We ran PBEsol on MnNi4Co5 in P3m1 (+1.5% uniaxial strain along [1-100]) and found that its volume is 10.4 Å³/atom.

When GdTlZn in P6_3/mmc (+1.6% biaxial strain parallel to (0001)) is calculated with r2SCAN, the calculated band gap is 0.00 eV.

When Ni2PCl in P-4m2 (+1% biaxial strain in the (001) plane) is calculated with WC, the calculated band gap is 0.00 eV.

When ordered NbW0.5Mo0.5Te4 in Pmm2 is calculated with LDA (remark: doubtful: it includes the strain energy of another functional's geometry), the energy of formation is -0.32 eV/atom.

When B2Hg2O5 in P-1 (lattice parameters set to Cd2B2O5 values) is calculated with mBJ, the mean electron mass is 0.60 m_e.

When FeMnNi2 in Pmmm is calculated with PBEsol, the energy of formation is -0.04 eV/atom.

When ordered Mg2Sn0.25Si0.25Ge0.5 in I4/mmm is calculated with r2SCAN, the volume is 22.5 Å³/atom.

We ran r2SCAN on ordered Cd0.2Mg0.8O in I-4m2 and found that its volume is 12.7 Å³/atom.

We ran PBEsol on Mg2Pt in P6_222 (-2% biaxial strain parallel to (10-10)) and found that its volume is 18.1 Å³/atom.

In the lab, Mn2AlB2 (Cmmm) shows a volume of 9.35 Å³/atom (diffraction). We ran PBE on Mn2AlB2 MAB phase in Cmmm and found that its volume is 9.1 Å³/atom.

We ran PBE on a sheet of AlIn4GaSe6 (remark: doubtful) and found that its ionization energy is 5.82 eV.

Experimentally, LaCo5 (P6/mmm) has a saturation moment per atom of 1.18 μB (CaCu5 type). We ran PBE on CaCu5-type LaCo5 in P6/mmm and found that its net moment is 1.16 μB/atom.

Experimentally, Ge3N4 (P63/m) has a = 8.028, c = 3.077 Å (β). Experimentally, Ge3N4 (hexagonal) has a density of 5.25 g/cm³ (powder, 298 K). We ran PBEsol on phenacite-type trigermanium tetranitride and found that its lattice constant a is 8.094 Å, its lattice constant c is 3.098 Å, its density is 5.176 g/cm³, its mean distance to the nearest neighbour is 1.846 Å and its shortest distance from Ge to another atom is 1.843 Å.

We ran PBE on wurtzite zinc(II) sulfide in P6_3mc (-1.2% biaxial strain parallel to (11-20)) and found that its energy relative to the unstrained cell is 2.520 meV/atom and its mean in-plane stress, positive in tension is -1.555 GPa.

When Mg5Se7Zn2 in Immm is calculated with SevenNet-l3i5 (machine-learned potential), the energy of formation is -0.98 eV/atom.

When CHf3N4Zr2 in R3m (+2% biaxial strain parallel to (10-10)) is calculated with PBE, the density of states within about 0.2 eV of the Fermi level is 0.300 states/eV per atom.